Simulation summary

hexagonal Al3Ir2Sc in P6/mmm, #191, lattice parameters set to YIr2Al3 values by HSE06 => computed E_gap 0.00 eV
LaLuInF7 in Amm2 by HISS => computed E_gap 5.33 eV
trigonal GaNaSe2 in P-3m1, #164 by DSH => computed E_gap 1.97 eV
Al5C3N in P63mc, -2% biaxial strain in the (0001) plane by HSE06 => computed E_gap 1.69 eV; vs observed: unstrained Al5C3N (alloy, P63/mmc): band gap = 2.2 eV
cubic Cl6Cs2InNa in Fm-3m, #225 by LDA => computed E_gap 2.84 eV; vs observed: optical gap = 4.9 eV (powder, UV-vis absorption)
SrAgLiGe2 in I-4m2 by HSE06 => computed E_gap 0.00 eV
orthorhombic Ag3Cu3Mo2 in Amm2, #38, lattice parameters set to Mo2Ru3Ag3 values by MVS => computed E_gap 0.00 eV
hexagonal InPt5 in P-62m, #189, biaxially strained by -1.6% in the (0001) plane by mBEEF => computed E_gap 0.00 eV
alpha-F2Kr in I4/mmm, #139, under an applied pressure of 8 GPa by rVV10 => computed E_gap 2.24 eV
MnPd5 in P-62m, +4.5% shear strain between [1-100] and [11-20] by HISS (remark: not the ground state) => computed E_gap 0.00 eV
tetragonal ordered AgSi0.5Sn0.5 in P4/mmm, #123 by PBEsol => computed E_gap 0.00 eV
A15 Ta3Au in Pm-3n, +0.5% biaxial strain in the (001) plane by r²SCAN => computed E_gap 0.00 eV; vs observed: unstrained Ta3Au (A15, Pm-3n): band gap = 0 eV (a metal, no gap)
tetragonal BaCuSn3 in I4mm, #107, biaxially strained by +0.5% in the (100) plane by HSE06 => computed E_gap 0.00 eV
orthorhombic CaNiZn in Imma, #74 by HSEsol => computed E_gap 0.00 eV
MgZn3Se3Te in P3m1 by evGW0@r2SCAN => computed E_gap 1.99 eV
rhombohedral Te6TiZr2 in R-3, #148 by PBEsol+SOC => computed E_gap 0.00 eV